| formula | symmetry | case | functional | remark | result | lab value |
|---|---|---|---|---|---|---|
| high-pressure clinoenstatite (MgSiO3) | C2/c | +1% biaxial strain in the (100) plane | PET-MAD-S 1.6 (machine-learned potential) | - | cell volume per atom 10.2 A^3/atom | unstrained MgSiO3 (Pbca): volume 10.39 Å³/atom (diffraction) |
| cubic Pd | Fm-3m | +1.5% biaxial strain in the (111) plane | PET-MAD-S 1.6 (machine-learned potential) | - | strain-induced change in total energy 4.820 meV per atom; average in-plane stress (tensile positive) 3.473 GPa | - |
| In4Ga2Sb3As3 | P-4m2 | - | DFT (PBEsol) | - | isotropic shear modulus μ (Hill approximation) 24.44 GPa; polycrystalline Young's modulus (Hill) 63.24 GPa; elastic modulus C<sub>11</sub> 85.77 GPa; elastic modulus C<sub>12</sub> 27.38 GPa; elastic modulus C<sub>13</sub> 39.72 GPa; elastic modulus C<sub>33</sub> 75.04 GPa | - |
| rhombohedral ErAlB2O6 | R-3 | - | DFT (PBEsol) | - | heat of formation -2.96 eV per atom | - |
| rhombohedral RbK2Cu3As2 | R-3m | - | DFT (PBEsol) | without LO-TO splitting | top zone-centre optical mode 294 1/cm | - |
| rhombohedral mercury silver arsenide HgAg<sub>4</sub>As<sub>2</sub> | R-3m | - | vdW-DF-cx | doubtful: it includes the strain energy of another functional's geometry | heat of formation 0.09 eV per atom | - |
| monoclinic Al<sub>2</sub>In<sub>2</sub>S<sub>3</sub>Se | C2/m | C2/m order with 60% unlike pairs | r2SCAN meta-GGA | - | cell volume per atom 26.2 A^3/atom | - |
| monoclinic AsCl<sub>2</sub>F | Cm | - | PET-MAD-S 1.6+D3(BJ) (machine-learned potential) | doubtful: it relaxed to a cell whose proportions differ from the given one's by over 8% | bulk elastic modulus 8 GPa | - |
| hexagonal lutetium silver oxide LuAgO<sub>2</sub> | P6<sub>3</sub>/mmc | - | DFT (PBEsol) | - | heat of formation -2.30 eV per atom | - |
| monoclinic Ag<sub>2</sub>S<sub>3</sub>Si | P2<sub>1</sub>/c | +1% biaxial strain in the (001) plane | r2SCAN meta-GGA | - | hole effective mass m<sub>h</sub>* harmonically averaged over directions 1.981 mₑ; strain-induced change in total energy 0.714 meV per atom; average in-plane stress (tensile positive) 0.579 GPa | - |
| trigonal chromium niobium hafnium nitride Cr<sub>3</sub>NbHf<sub>2</sub>N<sub>6</sub> | P3m1 | at 10 GPa | r2SCAN meta-GGA | - | density of states within about 0.4 eV of the Fermi energy 0.229 states/eV per atom; spin polarisation in the vicinity of the Fermi level -23.82 %; max. atomic spin moment m<sub>s</sub> 2.452 μ_B | - |
| monoclinic titanium manganese oxide TiMnO<sub>4</sub> | P2<sub>1</sub>/c | -1% biaxial strain in the (001) plane | DFT (PBEsol) | doubtful | hole effective mass m<sub>h</sub>* harmonically averaged over directions 1.807 mₑ | - |